At the r2SCAN meta-GGA level, Ba2CuO3 (space group Immm, No. 71) shows a DOS within ~0.4 eV of EF of 0.125 states/eV per atom.

At the HSE12s level, InAl6N7 (space group R3m, No. 160) (uniaxial strain ∥ [0001]: +0.5%) shows a theoretical band gap of 2.58 eV.

According to DFT (PBEsol), Al2Se2Te (space group Immm, No. 71) has a bulk modulus of 51 GPa.

At the r2SCAN meta-GGA level, Rb2H2SSe (space group Pm, No. 6) shows a mean atomic volume of 28.1 A^3/atom.

At the DFT (PBEsol) level, BeZn2SeTeS (space group Cm, No. 8) (remark: without LO-TO splitting) shows a highest-frequency Γ mode without LO–TO splitting of 528 cm⁻¹.

At the r2SCAN meta-GGA level, fluorite-type NiSi2 shows a mean atomic volume of 13.0 A^3/atom. As measured, it has a volume of 13.17 Å³/atom (diffraction).

At the DFT (PBEsol) level, InPSSe3 (space group P1) (remark: without LO-TO splitting) shows a highest-frequency Γ mode without LO–TO splitting of 507 cm⁻¹.

At the r2SCAN+D3(BJ) level, Zr3S3Se2Te (space group Cm, No. 8) (biaxial ε∥ = +0.75%, (001) plane) shows a theoretical minimum direct band gap of 0.554 eV.

At the r2SCAN meta-GGA level, ZrMo5 (space group Cmmm, No. 65) shows a mean atomic volume of 16.5 A^3/atom.

At the PET-OMat-S (machine-learned potential) level, PdAgAl2 (space group P4/mmm) shows a Voigt–Reuss–Hill shear modulus of 28.36 GPa, a Young's modulus E in the Hill approximation of 78.71 GPa, a C11 of 136.5 GPa, a C12 of 111.9 GPa, a C13 of 110.1 GPa and a C33 of 121.5 GPa.

At the mBEEF level, Mg2CdHgS2Se2 (space group Pmm2, No. 25) shows an electron band mass of 0.20 m_0.

At the HSE06 hybrid DFT level, VS2 (space group R-3m, No. 166) (same cell size and shape as NbS2) (remark: doubtful) shows a theoretical band gap of 0.53 eV.

According to HSE06 hybrid DFT, CaTa2O6 (space group P4/mmm, No. 123) (same cell size and shape as SrTa2O6) has a theoretical minimum direct band gap of 4.191 eV.

According to DFT (PBEsol), NbTa3Ru2 (space group Amm2, No. 38) has a bulk modulus of 248 GPa.

According to r2SCAN+rVV10, NiCuIn (space group Imma) (on the lattice of NiAuIn) has a total magnetic moment per atom of 0.00 μ_B/atom.

According to r2SCAN meta-GGA, Sn3GeO8 (space group Immm, No. 71) (remark: without LO-TO splitting) has a highest-frequency Γ mode without LO–TO splitting of 801 cm⁻¹.